Computed values

## Ge$_{2}$AlTaO$_{6}$ [R3]
rev-vdW-DF2 results
V/N: 14 A^3/atom

## BeGa$_{2}$Te$_{4}$ [I$\bar{4}$], -1% biaxial strain in the (001) plane
hybrid DFT (HSE06) results
V/N: 28 A^3/atom

## rhombohedral graphite (C) [R-3m], +0.75% uniaxial strain along [11-20]
rev-vdW-DF2 results
V/N: 9 A^3/atom
observed: unstrained C (R-3m): volume = 8.74 Å³/atom (diffraction)

## In$_{4}$AlP$_{4}$Sb [R3m], -1% uniaxial strain along [0001]
DFT (r2SCAN) results
V/N: 26 A^3/atom

## SrMg2Ir4Si4 [I-42m], -1% uniaxial strain along [100]
PET-MAD-S 1.6 (machine-learned potential) results
V/N: 18 A^3/atom

## SrCuSn$_{2}$Ge [I4mm]
DFT (r2SCAN) results
V/N: 24 A^3/atom

## V$_{8}$Mo [I4/mmm]
DFT (PBEsol) results
V/N: 13 A^3/atom

## Sc4Co2Cu [R-3m]
GAM results
remark: doubtful: it relaxed to a cell whose proportions differ from the given one's by over 8%
V/N: 18 A^3/atom

## Cu$_{5}$Ge [C2/m]
DFT (PBEsol) results
V/N: 12 A^3/atom

## InSe [C2/m], +1% uniaxial strain along [100]
rVV10 results
remark: doubtful: it relaxed to a cell whose proportions differ from the given one's by over 8%
V/N: 28 A^3/atom

## Sn$_{2}$PtS$_{6}$ [C2/m], -1% biaxial strain in the (001) plane
HSE06+D3 results
V/N: 22 A^3/atom

## Li$_{2}$O [P4$_{2}$/mnm]
DFT (PBEsol) results
V/N: 9 A^3/atom
observed: Li2O (Fm-3m): volume = 8.26 Å³/atom (diffraction)

## Hf$_{4}$FeIr$_{3}$ [I4/mmm]
DFT (PBEsol) results
V/N: 17 A^3/atom

## ScMn$_{3}$S$_{4}$ [R$\bar{3}$m]
optPBE-vdW results
V/N: 17 A^3/atom

## Mg$_{2}$RuCu [P4/mmm]
HISS results
V/N: 15 A^3/atom

## MgZn$_{6}$Se$_{5}$Te$_{2}$ [R3m]
DFT (PBEsol) results
V/N: 25 A^3/atom

## TaNb$_{3}$As$_{4}$Se$_{4}$ [C2], at 2.5 GPa
MACE-MPA-0 (machine-learned potential) results
V/N: 19 A^3/atom

## Ti2ReGa2 [P4/mbm]
PET-OMat-S (machine-learned potential) results
V/N: 15 A^3/atom

## Nb$_{3}$W$_{7}$ [C2/m]
DFT (PBEsol) results
V/N: 16 A^3/atom

## TaMnRh6 [P4/mmm]
SevenNet-l3i5 (machine-learned potential) results
V/N: 15 A^3/atom

## delafossite ScCuO2 [R-3m], +4.5% biaxial strain in the (0001) plane
PBEsol+U results
V/N: 13 A^3/atom
observed: unstrained ScCuO2 (R-3m): volume = 12.75 Å³/atom (diffraction)

## HgMg$_{7}$S$_{6}$Se$_{2}$ [P3m1]
PET-OMat-S (machine-learned potential) results
V/N: 25 A^3/atom

## LiNbO2 [P63/mmc], +1.5% uniaxial strain along [1-100]
PET-OMAD-S (machine-learned potential) results
V/N: 9 A^3/atom
observed: unstrained LiNbO2 (P63/mmc): volume = 9.66 Å³/atom (diffraction)

## NbC2 [P6/mmm]
DFT (PBEsol) results
V/N: 9 A^3/atom

## Ca$_{2}$MnBiO$_{6}$ [C2/m], -1.6% uniaxial strain along [010]
DFT (PBEsol) results
V/N: 12 A^3/atom

## ScPtAuCu [Pmmm]
DFT (PBEsol) results
V/N: 15 A^3/atom

## Y3AgPd2Si2Ge [Amm2]
SevenNet-0 (machine-learned potential) results
V/N: 20 A^3/atom

## SnS$_{2}$ [Fd$\bar{3}$m], at 2 GPa
PBEsol+D3(BJ) results
V/N: 22 A^3/atom

## Pb$_{4}$CdS$_{3}$Se$_{2}$ [I4/mmm], -1.2% uniaxial strain along [001]
DFT (r2SCAN) results
V/N: 27 A^3/atom

## BaSi2 [P4332]
DFT (r2SCAN) results
V/N: 25 A^3/atom
observed: BaSi2 (P-3m1): volume = 25.20 Å³/atom (diffraction)

## BaSrZr3O8 [Cm]
hybrid DFT (HSE06) results
V/N: 16 A^3/atom

## Ga$_{4}$Al$_{4}$Sb$_{5}$As$_{3}$ [P3m1], -2.25% biaxial strain in the (11-20) plane
DFT (r2SCAN) results
V/N: 26 A^3/atom